According to DFT (PBE), a sheet of HfSn2S4Se2 has a lattice parameter a of 3.729 Å, a lattice constant b of 19.55 Å, a mean distance to the closest neighbouring atom of 2.602 Å, a vertical height h between the lowest and highest atoms of 3.205 Å, a minimum first-shell distance around Se of 2.689 Å and a maximum first-shell Se–neighbour separation r_max of 2.770 Å.
At the r2SCAN meta-GGA level, tantalum tungsten carbide (Ta5W2C7) [R-3m] (ε_[1-100] = +1%, uniaxial) shows a cell volume per atom of 10.9 Å³ per atom.
According to MACE-MPA-0 (machine-learned potential), zirconium hafnium titanium selenide (ZrHf2TiSe8) [C222] has a formation energy of -1.11 eV/atom.
At the r2SCAN meta-GGA level, NiAl2 [I4/mmm] (+1% biaxial strain in the (001) plane, other dimensions held) shows an electronic density of states near the Fermi level (within about 0.2 eV) of 0.257 states/eV per atom and a mean Fermi speed of 8.055 10⁵ m/s.
According to DFT (PBE), platinum nickel oxide (PtNiO2) [R-3m] (remark: not the ground state) has a computed bandgap energy of 0.00 eV.
Experiment gives unstrained TiAl2 (Cmmm) a volume of 16.09 Å³/atom (diffraction). At the EAM (force field) level, ZrGa2-type TiAl2 (biaxial ε∥ = -1.5%, (001) plane) shows a cell volume per atom of 17.0 Å³ per atom.
At the DFT (PBE) level, AuCuSn2 intermetallic [P-3m1] shows a formation energy of -0.12 eV/atom.
According to DFT (PBE), GeSiCSn [Cm] (+3% equibiaxial strain in (001), other strain components zero) has a mean distance to the closest neighbouring atom of 2.157 Å, a minimum first-shell distance around Si of 1.931 Å and a maximum first-shell Si–neighbour separation r_max of 2.103 Å.
According to MS2, tellurium [C2/m] (remark: doubtful: the k-mesh, or the interpolation on it, may be too coarse) has an electronic density of states near the Fermi level (within about 0.4 eV) of 0.443 states/eV per atom.
At the AM05 level, HfTa2CN2 [P3m1] shows a formation energy of -1.11 eV/atom.
According to HSE06@PBE, In6P5As [C222] (-1.2% biaxial strain in the (001) plane) has a computed direct band gap of 1.067 eV.
At the PET-MAD-S 1.6 (machine-learned potential) level, SiSn [P-3m1] shows a G_VRH of 25.78 GPa, a VRH-averaged elastic modulus E of 66.82 GPa, a single-crystal elastic constant C11 of 81.85 GPa, a single-crystal elastic constant C12 of 35.30 GPa, a single-crystal elastic constant C13 of 35.67 GPa and a single-crystal elastic constant C33 of 122.5 GPa.
At the HSE06 hybrid DFT level, AlGaN2 [P3m1] shows a computed direct band gap of 4.007 eV.
According to DFT (PBEsol), Cd4SeTe3 [P3m1] (-2% biaxial strain in the (0001) plane) has an energy relative to the unstrained structure of 6.652 meV per atom and an avg. in-plane stress (+ = tension) of -1.538 GPa.
At the CHGNet 0.3.0 (machine-learned potential) level, strontium manganese tin oxide (Sr2MnSnO6) [P4/mmm] (remark: not the ground state) shows a bulk modulus K of 124 GPa.
According to DFT-LDA, WReS2Te2 [P-6m2] has an electronic density of states near the Fermi level (within about 0.2 eV) of 0.329 states/eV per atom.
At the DFT-LDA level, Sn2GeSi [R3m] (ε_[0001] = -3%, uniaxial) shows a mean ε_trans of 0.912 %.
At the PET-MAD-S 1.6 (machine-learned potential) level, hafnium titanium silicide (Hf3Ti5Si8) [Pm] (remark: without LO-TO splitting) shows a highest optical phonon frequency at Γ of 439 cm⁻¹.
When BaSrTi2O6 (alloy, Pm-3m) is measured, the band gap is 3.46 eV (film, optical absorption edge). According to GW (G0W0 from PBE), BST50 [Fm-3m] has a computed bandgap energy of 3.35 eV.
At the DFT (PBE) level, PtAgCu2 [R-3m] (+1.6% uniaxial strain along [0001]) shows an electronic density of states near the Fermi level (within about 0.2 eV) of 0.371 states/eV per atom and a uniaxial stress σ (positive in tension) of 2.838 GPa.
According to DFT (PBEsol), zinc zirconium nitride (ZnZrN2) [Ima2] (using the SnZrN2 cell parameters) (remark: doubtful) has a mh* (harmonic average over directions) of 0.866 m₀.
According to PBE+D3(BJ), AlB5N5P [P3m1] (at 2 gigapascals) has a relative volume variation of -5.206 %.
At the DFT (PBEsol) level, lithium aluminum tantalum oxide (Li4AlTaO6) [Amm2] (biaxial ε∥ = -3%, (100) plane) shows a mh* (harmonic average over directions) of 1.843 m₀, an energy relative to the unstrained structure of 9.192 meV per atom and an avg. in-plane stress (+ = tension) of -4.500 GPa.
At the r2SCAN meta-GGA level, HfZrGe2O8 [P2] shows a calculated density of 6.999 g/cm³, a mean distance to the closest neighbouring atom of 1.914 Å, a lattice parameter a of 4.648 Å, a lattice constant b of 5.512 Å, a unit-cell parameter c of 5.028 Å and a lattice parameter β (conventional cell) of 90.58 deg.
At the DFT (PBE) level, YScInN3 [C2/m] shows a formation energy of -1.07 eV/atom.
At the DFT (PBEsol) level, Hf4CN3 [R-3m] (ε_[0001] = +1%, uniaxial) shows a lattice parameter a of 3.191 Å, a unit-cell parameter c of 31.60 Å, a calculated density of 13.73 g/cm³, a mean distance to the closest neighbouring atom of 2.253 Å, a minimum first-shell distance around N of 2.251 Å and a maximum first-shell N–neighbour separation r_max of 2.300 Å.
According to DFT (PBEsol), tellurium trioxide [R-3c] has a frequency of the lowest Γ-point optical mode (negative values denote imaginary frequencies) of 199.7 cm⁻¹.
According to DFT (PBEsol), lithium hexafluoroarsenate [R-3] ([11-20], [1-100] shear strain component = +1.12%) has a frequency of the lowest Γ-point optical mode (negative values denote imaginary frequencies) of 82.14 cm⁻¹, an ε∞ (isotropic average) of 2.059 and a direction-averaged n(0) of 1.435.
At the DFT (PBE) level, BaSrZrTiO6 [Pmmm] (ε_[010] = -2.4%, uniaxial) shows a computed direct band gap of 2.285 eV.
At the MACE-MPA-0+D3(BJ) (machine-learned potential) level, yttrium lutetium oxide (YLuO3) [P21/m] (remark: without LO-TO splitting) shows a highest optical phonon frequency at Γ of 583 cm⁻¹.
According to DFT (PBEsol), W7Mo intermetallic [P-4m2] has an electronic density of states near the Fermi level (within about 0.2 eV) of 0.397 states/eV per atom.
At the PBE+U level, cesium iron oxide (Cs2Fe2O3) [I213] shows a cell volume per atom of 25.1 Å³ per atom.